DFT results

Fe2Tl [Cmmm] by BLYP (remark: not the ground state) → net moment 0.00 μB per atom
Ruddlesden-Popper MnSr2O4, +1% strain applied along the [110] axis by r2SCAN → lattice constant a 3.803 Å, lattice constant c 12.48 Å, density 5.412 g/cm³, mean distance to the nearest neighbour 2.084 Å, shortest distance from O to its first shell of neighbours 1.901 Å, longest distance from O to its first shell of neighbours 1.938 Å [expt.: unstrained MnSr2O4 (β, K2NiF4 type, I4/mmm): a = 3.787, c = 12.496 Å (data taken at 300 and 4.2 K, neutron powder diffraction)]
HgBa2B2O6 [R-3m, #166], at 4 GPa by HSE06@PBE → calculated band gap 3.39 eV
Ti2CN [R-3m, #166], -2.4% strain applied along the [1-100] axis by PBE → lattice constant a 2.982 Å, lattice constant c 14.97 Å, density 5.187 g/cm³, mean distance to the nearest neighbour 2.117 Å, shortest distance from Ti to its first shell of neighbours 2.115 Å, longest distance from Ti to its first shell of neighbours 2.154 Å
B2 rhodium aluminide [Pm-3m, #221] by SevenNet-l3i5 (machine-learned potential) → volume 13.6 Å³ per atom
BiLiCl6 [R-3, #148], -1% strain applied along the [0001] axis by PET-OMat-S (machine-learned potential) → volume 27.0 Å³ per atom
LuY2LaO6 [Pm, #6] by PBEsol → mean electron mass 1.13 electron masses
GeSb2SeTe3 [R3m, #160] by HSEsol → calculated smallest direct gap 0.299 eV
RuTi [P4/nmm, #129], same cell size and shape as TiCu by PBEsol (remark: without LO-TO splitting) → top optical phonon 338 cm⁻¹
Cu4PbBaO4 [I-4m2, #119] by MACE-MPA-0+D3(BJ) (machine-learned potential) → energy of formation -1.06 eV per atom
Co3RuSi4 [R3, #146], (10-10) plane strained biaxially by +4.5% by PBE → density of states within about 0.2 eV of the Fermi level 0.470 states/eV per atom, spin polarisation near the Fermi level -51.88 %, largest spin moment on one atom 0.360 μB
Sr2SnTiO6 [P4/mmm] by PBEsol (remark: doubtful) → mean electron mass 0.64 electron masses
zincblende hafnium nitride, (001) plane strained biaxially by -2.4% by PBEsol → volume 14.1 Å³ per atom [expt.: unstrained HfN (Fm-3m): volume 11.53 Å³/atom (diffraction)]
AuSbSSe [R3m, #160], at 1 GPa by HSE06@PBE → calculated smallest direct gap 2.153 eV
Cs2TlBiF6 [Fm-3m] by PBEsol (remark: doubtful; without LO-TO splitting) → top optical phonon 442 cm⁻¹
Mo2W [Fmmm, #69] by AM05 → volume 15.5 Å³ per atom
D019 YAl3 [P63/mmc], -3.6% biaxial strain in the (0001) plane by PBEsol (remark: doubtful) → density of states within about 0.2 eV of the Fermi level 0.457 states/eV per atom, energy relative to the unstrained cell 22.19 meV/atom
Al2TaCo3 [Cm] by PBEsol → mean distance from the Al site to its first shell of neighbours 2.590 Å
HfGe2SiO8 [Pm, #6] by PBEsol → mean electron mass 0.40 electron masses
ilmenite-type manganese titanate, (0001) plane strained biaxially by -4.5% by PBEsol → largest spin moment on one atom 4.104 μB, energy relative to the unstrained cell 47.60 meV/atom, mean in-plane stress, positive in tension -16.23 GPa [expt.: unstrained MnTiO3 (R-3): ordered moment 4.55 μB (powder, for Mn, 4.2 K, neutron diffraction)]
Pd4GeTi [P-6m2, #187], at 9 GPa by PBEsol → lattice constant a 4.285 Å, lattice constant c 5.334 Å, density 10.69 g/cm³, mean distance to the nearest neighbour 2.525 Å, shortest distance from Ti to its first shell of neighbours 2.474 Å, longest distance from Ti to its first shell of neighbours 2.801 Å
SnGe7 [P3m1, #156], (0001) plane strained biaxially by -1.5% by PBEsol → strain normal to the (0001) plane 0.668 %
Ga2InP2As [P3m1, #156], at 6 GPa by GW (G0W0@PBE) → calculated smallest direct gap 1.040 eV
GeBi2Te4 [I-4m2, #119] by PET-OMat-S (machine-learned potential) → lowest optical phonon at the zone centre (negative if imaginary) -98.29 cm⁻¹